Benchmark for MgCu2-type YNi2

### Volume
| source | value | notes |
|---|---|---|
| SevenNet-l3i5 (machine-learned potential) | 15.43 Å³/atom | calculated |
| optPBE-vdW | 15.56 Å³/atom | calculated |
| TM | 14.89 Å³/atom | calculated |
| HSE06 | 15.1 Å³/atom | calculated |
| PBE | 15.46 Å³/atom | calculated |
| AM05 | 14.71 Å³/atom | calculated |
| HSEsol | 14.58 Å³/atom | calculated |
| r2SCAN | 15.05 Å³/atom | calculated |
| r2SCAN+rVV10 | 14.87 Å³/atom | calculated |
| PET-OMAD-S (machine-learned potential) | 14.71 Å³/atom | calculated |
| PBEsol | 14.71 Å³/atom | calculated |
| MACE-MPA-0 (machine-learned potential) | 15.51 Å³/atom | calculated |
| revPBE | 15.49 Å³/atom | calculated |
| LDA | 14.17 Å³/atom | calculated |
| experiment | 15.04 Å³/atom | diffraction |
| experiment | 15.26 Å³/atom | diffraction |
| experiment | 15.36 Å³/atom | diffraction |

### Lattice constant a
| source | value | notes |
|---|---|---|
| LDA | 6.99 Å | calculated |
| PBEsol | 7.068 Å | calculated |
| PBE | 7.186 Å | calculated |
| r2SCAN | 7.121 Å | calculated |
| experiment | 7.188 Å | MgCu2 type (C15) |